Computed values

[DFT (PBE)] Mn3SbBi (space group R-3m): average volume per atom = 19 Å³ per atom
[DFT (PBE)] BiRuFe2O6 (space group R3), P = 2.5 GPa (remark: not the ground state): density of states within about 0.2 eV of the Fermi energy = 0.800 states/eV per atom, spin polarization ratio near the Fermi energy = 1.90 %, maximum spin magnetic moment on a single atom = 3.839 μ_B
[DFT (PBEsol)] rock-salt lanthanum phosphide (space group Fm-3m), +2.4% shear deformation between [110] and [001] (remark: doubtful): density of states within about 0.2 eV of the Fermi energy = 0.117 states/eV per atom
[DFT (PBE)] NiVTe4 (space group P21/m), +2.4% uniaxial strain along [010]: density of states within about 0.4 eV of the Fermi energy = 0.580 states/eV per atom
[DFT-LDA] Cd2ZrHfO6 (space group P4/mmm) (remark: doubtful: it includes the strain energy of another functional's geometry): heat of formation = -2.6 eV per atom
[GW (G0W0@PBE)] hexagonal delafossite copper scandium oxide, -3% equibiaxial strain in (0001), other strain components zero: computed minimum direct band gap = 3.482 eV [experiment: unstrained CuScO2 (3-layer polytype, R-3m): optical gap = 3.88 eV (powder, UV-vis absorption spectra)]
[DFT (PBEsol)] CdSiN2 (space group P3m1), in the unit cell of ZnSiN2: mean NN distance = 1.759 Å, ⟨d⟩ from the Cd site to its 4 NNs = 2.050 Å
[WC] SnGe2Si3N8 (space group C2): computed minimum direct band gap = 2.429 eV
[PBE+U] Na5GdO4 (space group Pmmn): lattice parameter a = 7.605 Å, unit-cell edge length b = 7.949 Å, lattice constant c = 5.592 Å
[DFT (PBEsol)] PtCu4Al2 (space group R3m), [0001] axis strained uniaxially by +1.6%: density of states within about 0.2 eV of the Fermi energy = 0.336 states/eV per atom, strain-induced change in total energy = 1.579 meV per atom, uniaxial stress (tension positive) = 2.734 GPa
[HSE06@PBE] 4H-SiC (space group P63mc), -0.8% biaxial strain in the (0001) plane: computed electronic band gap = 3.1 eV [experiment: unstrained SiC (4H, P63mc): band gap = 3.23 eV (approximate)]
[r2SCAN meta-GGA] Ru8SiGe3 (space group P-6m2) (remark: doubtful: the average over energy may be far from the value at the Fermi level itself, and can even change the other way): density of states within about 0.4 eV of the Fermi energy = 0.935 states/eV per atom
[MS2] Ge4Te3S, sheet: ionization potential = 4.4 eV
[MACE-MPA-0 (machine-learned potential)] RbDyPdO3 (space group Imm2): average volume per atom = 15 Å³ per atom
[SCAN] La2LuAl3Se9 (space group Cmmm), at 6 GPa (remark: doubtful): density of states within about 0.4 eV of the Fermi energy = 0.102 states/eV per atom
[PBE+D3(BJ)] WMo3S8 (space group Imm2): lattice parameter a = 3.150 Å, unit-cell edge length b = 24.16 Å, lattice constant c = 5.456 Å, ρ = 5.823 g/cm3, mean NN distance = 2.400 Å
[DFT (PBEsol)] PtTe2 (platinum ditelluride), sheet, uniaxial strain of +2.25% parallel to the shortest primitive vector, no Poisson relaxation (remark: doubtful): electron effective mass = 0.19 m_0
[DFT (PBEsol)] Sr2ScMnO5F (space group Pmmm) (remark: not the ground state): elastic Debye temperature θ_D = 606.3 K
[WC] cubic cesium lead bromide, +4.5% shear deformation between [110] and [001]: harmonic mean of the directional hole effective masses = 0.139 m_0, strain-induced change in total energy = 1.007 meV per atom, shear stress σ_s = 0.176 GPa [experiment: unstrained CsPbBr3 (Pnma): hole mass = 0.24 m_e (single crystal, angle-resolved photoelectron spectroscopy)]
[r2SCAN meta-GGA] LaFeSi (space group P4/nmm), P = 15 GPa: average volume per atom = 17 Å³ per atom
[DFT (PBE)] AgSbSeTe (space group P3m1), +2% equibiaxial strain in (0001), other strain components zero (remark: doubtful: the gap is so narrow that the bands may be crossed or inverted): computed electronic band gap = 0.1 eV
[DFT (PBE)] NbCuCo2 (space group P4/mmm) (remark: without LO-TO splitting): top zone-centre optical mode = 263 cm-1
[PW91] NbMo3As4 (space group Pm) (remark: doubtful: it includes the strain energy of another functional's geometry): heat of formation = -0.2 eV per atom
[DFT-LDA] WMoS2Se2 (space group P-6m2): harmonic mean of the directional hole effective masses = 0.749 m_0
[r2SCAN+D3(BJ)] wurtzite aluminum phosphide: average volume per atom = 20 Å³ per atom
[DFT (PBEsol)] K2CuFeBr6 (space group P4/mmm): magnetization M = 0.4 Bohr magnetons per atom
[DFT (PBE)] LiPt6Pd (space group P4/mmm), -3% uniaxial deformation along [001], cell otherwise fixed: density of states within about 0.2 eV of the Fermi energy = 1.015 states/eV per atom, strain-induced change in total energy = 12.44 meV per atom, uniaxial stress (tension positive) = -8.946 GPa
[DFT (PBE)] ScAlSi2O7 (space group C2), +1.5% biaxial strain in the (100) plane: longest Al bond length in the first coordination shell = 2.030 Å, strain component in the direction normal to (100) = -1.247 %
[r2SCAN meta-GGA] Hf3SnO8 (space group Immm), in the unit cell of Ti3SnO8: computed minimum direct band gap = 4.193 eV
[DFT (PBE)] HfO2 (hafnium oxide) (space group Pca2_1), [100] axis strained uniaxially by +1%: longest O bond length in the first coordination shell = 2.296 Å, mean transverse strain ε_trans = -0.205 %
[DFT (PBE)] GeSi3C3Sn (space group P3m1), [11-20] axis strained uniaxially by -0.8%: mean transverse strain ε_trans = 0.188 %
[DFT (PBEsol)] CdMnSe2 (space group C2/m), +0.5% (010) biaxial strain: lattice parameter a = 14.44 Å, unit-cell edge length b = 3.848 Å, lattice constant c = 6.797 Å, ρ = 6.480 g/cm3, mean NN distance = 2.709 Å, smallest first-neighbour distance of selenium = 2.670 Å